Compound  Space group  Case  Theory  Remark  Result  measured
GeSc2Se2Te2  -  ultrathin sheet, bilayer, 180° twist, Se on top of Te  rev-vdW-DF2  doubtful  electron affinity 5.37 eV  -
Ga2AlInSb4  #25  periodic 1/1 multilayer  LAK  -  volume 32.4 Å³ per atom  -
GdYO3  P3m1  -  PBEsol  -  volume 13.6 Å³ per atom  -
Ga3AlP2SbAs  #8  periodic 3/3 multilayer  PW91  doubtful: it includes the strain energy of another functional's geometry  formation energy -0.32 eV per atom  -
CdF2  -  ultrathin sheet, bilayer, 0° twist, F over deeper-lying F  PBE+D3(BJ)  -  electron affinity 5.29 eV  -
Ti2CoRuPt2Cu2  #47  periodic 2/2 multilayer  optB86b-vdW  -  computed band gap 0.00 eV  -
Pd2BiSn  P-6m2  -  r²SCAN  -  density of states within about 0.4 eV of the Fermi level 0.403 states/eV per atom  -
MoTe2  -  ultrathin sheet, bilayer, one layer rotated by 180°, Te directly above Te  optB88-vdW  -  computed smallest direct gap 1.099 eV  -
AgTaO3  R-3c  -  MACE-MPA-0 (machine-learned potential)  -  volume 12.5 Å³ per atom  AgTaO3 (R3c): volume = 12.10 Å³/atom (diffraction)
KNaH2O2  #6  -  PBEsol+D3(BJ)  doubtful  hole mass (harmonic mean over directions) 1.482 m_e  -
MnFe2Ni  Pmmm  -  SevenNet-0 (machine-learned potential)  -  volume 11.8 Å³ per atom  -
MnFeCo2Pt2Ni2  #47  periodic 1/1 multilayer  r²SCAN  -  computed band gap 0.00 eV  -
SnSb2Se2Te2  -  ultrathin sheet, bilayer, 180° twist, Te on top of Se  PBE+D3(BJ)  -  lattice constant a 4.170 Å; mean distance to the nearest neighbour 2.924 Å; height between the outermost atoms 24.14 Å; spacing of the two layers' centres 13.53 Å  -
InTe  -  ultrathin sheet, bilayer, one layer rotated by 180°, Te directly above Te  HSE06  -  electron affinity 3.67 eV  -
CdMgO2  #115  -  PBEsol  -  elastic Debye temperature 333.6 K  -
TiS2  -  sheet  r²SCAN  -  electron affinity 5.79 eV  -
InGaTe2  -  ultrathin sheet  SCAN  doubtful: it includes the strain energy of another functional's geometry  formation energy -0.36 eV per atom  -
InGaS2  -  sheet, two layers, parallel, S over In  HSE06  -  computed smallest direct gap 2.433 eV  -
Nb2MoWS2Se6  #6  periodic 2/2 multilayer  GFN1-xTB (tight binding)  -  density of states within about 0.4 eV of the Fermi level 0.552 states/eV per atom  -
Sn2STe  #166  -  PBEsol  -  volume 27.1 Å³ per atom  -
Ga2SeS  -  ultrathin sheet, double layer, 180° relative rotation, S facing a hollow of the other layer  PBE+D3+SOC  doubtful  electron affinity 3.73 eV  -
MgZnCd2Te4  Pmm2  1 + 1 superlattice  PBEsol  -  computed band gap 1.12 eV  -
CuPt-ordered Ga2AsSb  #160  -  LDA  -  density of states within about 0.4 eV of the Fermi level 0.047 states/eV per atom  -
MnNiSeTe  #156  -  PBE  -  formation energy -0.21 eV per atom  -